First-principles data

Cd2GaN4Ta (space group I-4) by DFT-r2SCAN → cell volume per atom 14.2 Å^3/atom
silver indium diselenide (space group R-3m) by r2SCAN+rVV10 → formation energy -0.48 eV/atom; vs measured: AgInSe2 (I-42d): formation enthalpy = -241.8 kJ/mol
HfO12P3V (space group R-3), interstitial Ag atom by DFT-r2SCAN (remark: may include the filling of a band) → binding energy Eb of one inserted Ag atom 0.30 eV
Al2Zr2TaN6 (space group R-3m), no spin by DFT-r2SCAN → cell volume per atom 11.2 Å^3/atom
Li2Mg(CO3)2·2H2O (space group P21/c) by r2SCAN+rVV10 → shear modulus 23 GPa, E 58 GPa
Li4N3Ta (010) surface (space group Ibca) by DFT-r2SCAN (remark: on (010), nearest to Li and N) → Ea(H2(g) dissociative adsorption, r2SCAN) 0.1 eV, dissociation barrier of adsorbed H2 (r2SCAN) 0.23 eV, TS energy for H2 bond scission calculated with the r2SCAN meta-GGA 0.10 eV
zircon-type lutetium vanadate (space group I41/amd) by DFT-r2SCAN → bulk elastic modulus 151 GPa; vs measured: bulk modulus = 147 GPa (powder, high-pressure X-ray diffraction in methanol-ethanol)
Ba6Mg19In4 (space group F-43m) by BEEF-vdW → density 3.32 g/cm3, density of states at the Fermi level 0.46 per eV per atom
NaCl-type thorium monophosphide by DFT-r2SCAN → density 8.65 g/cm3, decomposition energy ΔEd (compound minus competing phases) -310 meV atom⁻¹, E_coh 6.40 eV/atom, density of states at the Fermi level 0.60 per eV per atom; vs measured: density = 8.813 g/cm³ (X-ray), cohesive energy = 1270 kJ/mol (heats of formation)
O10Ru2Ta3 (space group P42/mnm) by DFT-r2SCAN → density 8.86 g/cm3, E_coh 6.72 eV/atom, density of states at the Fermi level 0.171 per eV per atom
Ir14Mo10Ru15Zn21 (space group C2/m) by DFT-r2SCAN → shear modulus 104 GPa, E 271 GPa
rock-salt YBi (space group Fm-3m), (100) surface, slab: large by DFT-r2SCAN → H adsorption energy (r2SCAN) 0.80 eV, ΔE_ads(CO) at the r²SCAN level -0.69 eV, ΔE(H*) − ΔE(CO*) computed with r2SCAN 1.49 eV
Tl3PbRu4O14 (space group R-3m) by DFT-r2SCAN → cell volume per atom 12.3 Å^3/atom
LaO2Tl (space group R-3m) by r2SCAN+rVV10 → cell volume per atom 19.0 Å^3/atom
β-lead monoxide (100) surface by HSE06, as a correction to r2SCAN+rVV10 → IP_HSE06 5.20 eV, EA (HSE06) 2.26 eV
BaSn3 (space group P63/mmc) by DFT-r2SCAN → cell volume per atom 32.5 Å^3/atom; vs measured: volume = 30.93 Å³/atom (120 K, diffraction)